hexagonal close-packed Ni | LDA | density of states within about 0.2 eV of the Fermi level 1.975 states/eV per atom | mean Fermi velocity 2.007 10⁵ m/s | spin polarisation near the Fermi level -83.14 % | largest spin moment on one atom 0.677 μB; vs measured: Ni (Fm-3m): ordered moment 0.62 μB (for Ni, neutron scattering)
V3Sb2 (R-3m), +1% biaxial strain in the (0001) plane | PBE | density of states within about 0.2 eV of the Fermi level 0.907 states/eV per atom | energy relative to the unstrained cell 2.754 meV/atom | mean in-plane stress, positive in tension 2.462 GPa
As<sub>3</sub>Al<sub>2</sub>N<sub>2</sub>P<sub>3</sub> (#160), at 2.5 GPa | PBEsol | density of states within about 0.2 eV of the Fermi level 0.178 states/eV per atom
PbGe (#216), +2.25% biaxial strain in the (110) plane, other dimensions held | PBE | density of states within about 0.2 eV of the Fermi level 0.218 states/eV per atom | mean Fermi velocity 7.530 10⁵ m/s | energy relative to the unstrained cell 8.482 meV/atom | mean in-plane stress, positive in tension 1.812 GPa